We ran r²SCAN+SOC on Ta5Cu [Cmmm] and found that its theoretical band gap Eg is 0.00 eV.

We ran optB88-vdW on ZrAg5Ga [P4/mmm] and found that its enthalpy of formation is 0.12 eV per atom.

When SiO₂ (silica) [Ibam, orthorhombic] is calculated with non-SCC DFTB (tight binding), the average volume per atom is 12.9 Å3/atom. Experiment gives SiO2 (P3221) a volume of 12.57 Å³/atom (diffraction).

When Mg₃PtAl₃Ge₂ [P6̄2m, hexagonal] is calculated with PET-OMAD-S (machine-learned potential), the average volume per atom is 17.4 Å3/atom.

We ran HSE06 on EuGe2-type barium disilicide and found that its density of states within about 0.4 eV of the Fermi energy is 0.222 states/eV per atom.

When AgCuSc₂Se₄ [I4̄2m, tetragonal] (ε_[001] = -0.75%, uniaxial) is calculated with HISS+SOC, the theoretical band gap Eg is 2.66 eV.

When chalcopyrite silver aluminum selenide (ε_[100] = -1%, uniaxial) is calculated with r²SCAN, the softest optical mode frequency at q = 0 (negative if unstable) is 26.75 cm^-1, the average high-frequency dielectric constant is 6.104 and the long-wavelength refractive index n∞ averaged over polarisation directions is 2.471. In experiments on unstrained AgAlSe2 (chalcopyrite, I-42d), the refractive index is 2.47.

We ran rMS-RPBEl on SrSn₂Se₃ [Immm, orthorhombic] and found that its average volume per atom is 29.3 Å3/atom.

We ran HSE06 on Ba3Cr2S6 [I4/mmm] and found that its maximum site-projected spin moment is 2.862 μ_B, its density of states within about 0.4 eV of the Fermi energy is 0.046 states/eV per atom and its spin polarization ratio near the Fermi energy is 26.15 %.

We ran GGA-PBEsol on Ba₂Ca₄Se₅S [C2, monoclinic] and found that its average high-frequency dielectric constant is 5.673 and its long-wavelength refractive index n∞ averaged over polarisation directions is 2.382.

We ran OFR2 on Cu₂HfBr₆ [R3̄, rhombohedral] and found that its electron effective mass m* is 0.81 m_e.

We ran GW (G0W0@r²SCAN) on Hg6SeS5 [P1] and found that its theoretical band gap Eg is 2.27 eV.

When pyrite-type magnesium peroxide (ε_[001] = -3%, uniaxial) is calculated with WC, the softest optical mode frequency at q = 0 (negative if unstable) is 208.2 cm^-1.

When IrSn₂ [Fm3̄m, cubic] is calculated with HSE06 (remark: doubtful: it includes the strain energy of another functional's geometry), the enthalpy of formation is -0.37 eV per atom.

When K₂SeI₄ [I4/mmm, tetragonal] (+3.38% [001]/[110] shear strain) is calculated with r²SCAN-L, the strain-induced change in total energy is 0.593 meV atom⁻¹ and the shearing stress is 0.129 GPa.

We ran GGA-PBEsol on PbSiAs₂ [I4̄2d, tetragonal] (remark: doubtful: the cell is unstable against strain in DFT) and found that its elastic tensor component C11 is 112.1 GPa, its elastic tensor component C12 is 61.94 GPa, its elastic tensor component C13 is 38.94 GPa, its elastic tensor component C33 is 41.91 GPa and its elastic tensor component C44 is 14.33 GPa.

We ran HSE06 on CdIn₂SiN₄ [I4̄2m, tetragonal] and found that its theoretical smallest direct gap is 2.045 eV and its reciprocal of the direction-averaged inverse hole effective mass is 0.923 m_e.

When rhombohedral BaBiO3 [R-3] (+1.6% uniaxial strain along [0001]) is calculated with r²SCAN+D3(BJ), the theoretical smallest direct gap is 1.321 eV.

When K₂ThBr₆ [P3̄1m, trigonal] (ε_[112̄0] = -1%, uniaxial) is calculated with r²SCAN+D3(BJ), the average volume per atom is 39.7 Å3/atom.

We ran TM on NaLuRuH₆ [F4̄3m, cubic] and found that its electron effective mass m* is 0.69 m_e.

We ran PET-OMAD-S (machine-learned potential) on Y₂O₂Se (yttrium oxyselenide) [P3̄m1, trigonal] (ε_[112̄0] = -2%, uniaxial) and found that its strain-induced change in total energy is 3.172 meV atom⁻¹ and its applied uniaxial stress (σ > 0 for tension) is -3.009 GPa.

When AuCNS [R3m, rhombohedral] is calculated with PET-OMAD-S (machine-learned potential) (remark: without LO-TO splitting), the ω_max(Γ) is 2165 cm^-1.

When MgLaNi₂Sb₂ [P3̄m1, trigonal] is calculated with HSE06, the theoretical band gap Eg is 0.00 eV.

When ZrPtZn [Cmcm, orthorhombic] is calculated with r²SCAN+D3(BJ)+SOC, the density of states within about 0.2 eV of the Fermi energy is 0.470 states/eV per atom.

When Mg₂Y₂LuIn [P3̄m1, trigonal] (under biaxial strain of +0.75% in the (0001) plane) is calculated with OFR2, the density of states within about 0.2 eV of the Fermi energy is 0.782 states/eV per atom, the strain-induced change in total energy is 1.111 meV atom⁻¹ and the ⟨σ∥⟩ (tension positive) is 1.060 GPa.

When ordered CdS₀.₈Se₀.₂ [Cm, monoclinic] is calculated with GGA-PBEsol, the softest optical mode frequency at q = 0 (negative if unstable) is 40.20 cm^-1.

We ran PET-MAD-S 1.6 (machine-learned potential) on La₂InSn [P4/mmm, tetragonal] and found that its enthalpy of formation is -0.72 eV per atom.

When In₃GaP₂Sb₂ [R3m, rhombohedral] is calculated with GGA-PBEsol, the elastic tensor component C33 is 107.1 GPa, the elastic tensor component C44 is 23.47 GPa, the polycrystalline Poisson's ratio ν (Hill average) is 0.289, the empirical Vickers hardness estimate is 4.061 GPa, the longitudinal sound speed in the polycrystalline material is 4.146 km/s and the transverse sound velocity vt of the polycrystalline aggregate is 2.258 km/s.

When AuRhO2 [P63/mmc] is calculated with PBEsol+SOC, the theoretical band gap Eg is 0.29 eV.

We ran GW (G0W0@HSE06) on SrCd2PbTeSe3 [Pm] and found that its theoretical band gap Eg is 2.22 eV.

We ran r²SCAN on Cd₃ZnSe₂Te₂ [P3m1, trigonal] (remark: without LO-TO splitting) and found that its ω_max(Γ) is 192 cm^-1.

We ran GGA-PBEsol on ordered In₀.₂Al₀.₈N [I4̄m2, tetragonal] and found that its bulk modulus B0 is 186 GPa.